| formula | space group | system | lab value | theory | remark | result |
|---|---|---|---|---|---|---|
| titanium nitride (TiN) | - | biaxially strained by -2.4% in the (111) plane | - | DFT-PBEsol | - | resistivity times mean free path, ρλ (in the basal plane) 5.720 10⁻¹⁶ Ω m²; resistivity times mean free path, ρλ (along c) 6.088 10⁻¹⁶ Ω m²; energy relative to the unstrained cell 20.31 meV/atom; mean in-plane stress, positive in tension -15.37 GPa |
| Y₂Mn₂FeCoGe₄ | No. 21 | - | - | DFT (r2SCAN) | - | volume 17.1 Å³/atom |
| Mg₂Zn₃CdSe₄Te₂ | No. 8 | - | - | DFT-PBEsol | - | longitudinal speed of sound in a polycrystal 3.894 km/s; transverse speed of sound in a polycrystal 1.928 km/s; elastic Debye temperature 216.1 K |
| Zr₃Cu intermetallic | No. 123 | - | - | HISS | doubtful | mean Fermi velocity 3.095 10⁵ m/s |
| wurtzite GaP | P63mc | at 1.5 GPa | GaP (wurtzite, P63mc): band gap 2.13 eV (nanostructure, 4 K) | PBEsol+D4 | - | calculated smallest direct gap 1.391 eV |
| Sr₂CdAsSb | No. 36 | biaxially strained by +1.5% in the (010) plane | - | DFT-PBEsol | without LO-TO splitting | highest zone-center phonon 162 cm-1 |
| GeSi3 | P-4m2 | +2.4% uniaxial strain along [100] | - | r²SCAN-L | - | energy relative to the unstrained cell 6.106 meV/atom; uniaxial stress, positive in tension 3.781 GPa |
| HgBe₃S₃Se | No. 160 | under uniaxial strain of +1% in the [112̄0] direction | - | DFT (r2SCAN) | - | volume 17.7 Å³/atom |
| vanadium molybdenum silicide (V₃MoSi₂) | No. 65 | keeping the Ti₃MoSi₂ lattice | - | DFT-PBEsol | - | density of states within about 0.2 eV of the Fermi level 1.006 states/eV per atom |
| PtAl₃ intermetallic | No. 164 | - | - | PET-OMat-S (machine-learned potential) | - | formation energy -0.38 eV/atom |
| Cu4O3 | I41/amd | - | - | DFT (r2SCAN) | - | formation energy -0.64 eV/atom |
| SrZn₂SiAs | No. 107 | - | - | DFT-PBEsol | - | resistivity times mean free path, ρλ (along c) 9.049 10⁻¹⁶ Ω m² |
| MnCo2Zn4 | R-3m | on the lattice of MnCo2Al4 | - | DFT-PBEsol | - | density of states within about 0.2 eV of the Fermi level 0.559 states/eV per atom; spin polarisation near the Fermi level -0.34 %; largest spin moment on one atom 3.083 μB |
| HfZr₅C₃N₃ | No. 156 | - | - | hybrid DFT (HSE06) | - | calculated band gap 0.00 eV |
| ordered Ba₀.₅Sr₀.₅La₂CdO₅ | No. 97 | - | - | r²SCAN+D3(BJ)-ATM | - | formation energy -2.93 eV/atom |
| Ba₂AsCl | No. 123 | - | - | DFT-PBEsol | - | elastic constant C44 12.50 GPa; Poisson's ratio (Hill average) 0.256; longitudinal speed of sound in a polycrystal 3.606 km/s; transverse speed of sound in a polycrystal 2.064 km/s; elastic Debye temperature 210.3 K |
| scheelite SrWO₄ | - | - | formation enthalpy -393 kcal/mol, or -2.84 eV/atom (298 K) | DFT (LDA) | - | formation energy -3.08 eV/atom |
| titanium hafnium niobium carbide (TiHf₂NbC₂) | No. 6 | - | - | r²SCAN+rVV10 | - | formation energy -0.72 eV/atom |
| aluminum telluride (AlTe) | No. 225 | under uniaxial strain of -1.5% in the [001] direction | - | MS-PBEl | - | volume 24.4 Å³/atom |
| Ti2CuAs4 | P-4m2 | - | - | DFT-PBEsol | without LO-TO splitting | highest zone-center phonon 267 cm-1 |
| TaZnPtNi intermetallic | No. 119 | - | - | hybrid DFT (HSE06) | - | calculated band gap 0.00 eV |
| Na₂Ga₂O₂SSe | No. 6 | biaxially strained by +1% in the (001) plane | - | DFT (r2SCAN) | - | lowest optical phonon at the zone centre (negative if imaginary) 76.48 cm⁻¹; mean electronic relative permittivity 3.712; long-wavelength refractive index (mean over directions) 1.927 |
| Y₄CuAg₃Sn₂ intermetallic | No. 8 | - | - | DFT (r2SCAN) | - | volume 23.1 Å³/atom |
| lead zinc sulfide (Pb₃Zn₂S₅) | No. 160 | - | - | rVV10 | - | calculated band gap 0.98 eV |